TaWCo6 [P4/mmm] / r²SCAN / formation energy per atom: 0.03 eV atom⁻¹
rhombohedral GaS [R-3m] / r²SCAN+D3(BJ) / lowest zone-centre optic mode frequency (negative when imaginary): 83.46 cm^-1 / average lattice thermal conductivity at 300 K: 22.81 W/(m K) / lattice thermal conductivity perpendicular to the c axis at 300 K: 32.90 W/(m K) / mean κ_lat of the monoisotopic crystal at T = 300 K: 24.07 W/(m K) [observed: GaS (P63/mmc): thermal conductivity = 10 W/(m K) (single crystal, in the basal plane, 295 K, steady-state heat flow)]
cubic Co2MnSn [Fm-3m] / SevenNet-l3i5 (machine-learned potential) / mean atomic volume: 13.4 A^3/atom [observed: volume = 13.57 Å³/atom (diffraction)]
orthorhombic Au2BiNa4P [Amm2] / PET-OMat-S (machine-learned potential) / mean atomic volume: 24.9 A^3/atom
Ruddlesden-Popper Ba2O4Zr, +2.25% shear strain between [110] and [001] / HSE06 (remark: doubtful: two programs disagree under PBEsol) / distance from barium to the closest atom in its first coordination shell: 2.623 angstrom
Pb2MgS3 [P-3m1] / GGA-PBEsol / bulk modulus: 65 GPa
orthorhombic Ca2GeO4 [Fddd] / HSE06 / calculated Eg^dir: 5.472 eV
rhombohedral LuOPZn [R-3m] / PET-OMat-S (machine-learned potential) / elastic constant C44: 57.50 GPa / Poisson's ratio (Voigt–Reuss–Hill average): 0.268 / polycrystalline longitudinal sound velocity: 4.941 km/s / S-wave velocity of the polycrystalline material: 2.780 km/s / Debye temperature from elastic constants: 366.0 K
half-Heusler GeNiZr / GGA-PBEsol / lowest zone-centre optic mode frequency (negative when imaginary): 218.1 cm^-1 / signed birefringence (nε − nω): 0.000
rhombohedral Co2Ge2Ni [R3m], -0.8% uniaxial strain along [11-20] / HSE06 / calculated E_gap: 0.00 eV
trigonal HNSr2 [P-3m1], on the lattice of Ba2NH / HISS+SOC / lowest zone-centre optic mode frequency (negative when imaginary): -179.6 cm^-1
monoclinic As2NbP2Ta [Cm] / PET-OMAD-S (machine-learned potential) / G_VRH: 86.91 GPa / modulus of elasticity (Hill average): 216.3 GPa / Poisson's ratio (Voigt–Reuss–Hill average): 0.244 / polycrystalline longitudinal sound velocity: 5.644 km/s / S-wave velocity of the polycrystalline material: 3.282 km/s / Debye temperature from elastic constants: 424.5 K
tetragonal Ir3MoTi4 [I4/mmm] / r²SCAN / calculated E_gap: 0.00 eV
orthorhombic As3Sn [Pmm2] / BEEF-vdW / mean atomic volume: 25.0 A^3/atom
cubic K2PRb [Fm-3m] / BEEF-vdW / conduction-band effective mass: 0.14 m0
tetragonal GePdSi [I4mm] / GGA-PBEsol / formation energy per atom: -0.12 eV atom⁻¹